compound & space group & case & measured & functional & remark & calculated band gap [eV] \\
\hline
orthorhombic SrZrO₃ & Imma & ε_biax = -2.4% in the (001) plane, all other strains zero & - & HSE06@PBE & - & 5.51 \\
trigonal ordered Cd₀.₅Zn₀.₅O & P3m1 & at the lattice parameters of MgZnO₂ & - & hybrid DFT (HSE06) & - & 0.81 \\
Nb₂Se₂STe & - & nanosheet & - & PW91 & - & 0.00 \\
TaTiC2 & P-6m2 & at 3 GPa & - & PBEsol+SOC & - & 0.00 \\
monoclinic Cs₂Pb₂Cl₃Br₃ & Cm & (100) in-plane biaxial strain of +1.6% & unstrained CsPbBr1.5Cl1.5 (alloy, Pnma): band gap = 2.72 eV & DFT (LDA) & - & 1.62 \\
rhombohedral Mg₂TiGeO₆ & R3 & (0001) in-plane biaxial strain of -0.5% & - & BLYP & - & 3.15 \\
WMoS2Se2 & P3m1 & +1% uniaxial strain along [11-20] & WMoS2Se2 (alloy, P63/mmc): optical gap = 1.74 eV (nanostructure, UV-Vis absorbance) & GW (G0W0 from PBEsol) & - & 1.13 \\
cubic Cu₂O & Pn3̄m & - & band gap = 2.17 eV (cuprite) & hybrid DFT (HSE06) & - & 2.10 \\
cubic CoPb₂TeO₆ & Fm3̄m & (001) in-plane biaxial strain of +1% & - & DFT-PBE & not the ground state & 0.00 \\
Co2Ni2SiGe3 & Pm & -3% uniaxial strain along [010] & - & DFT-PBE & - & 0.00 \\
CdSnO3 & R32 & +3% biaxial strain in the (0001) plane & unstrained CdSnO3 (Pnma): optical gap = 3.0 eV (at an unstated temperature) & hybrid DFT (HSE06) & - & 1.86 \\
trigonal AlSc₂N₃ & P3̄m1 & - & - & GW (G0W0 from PBEsol) & - & 1.43 \\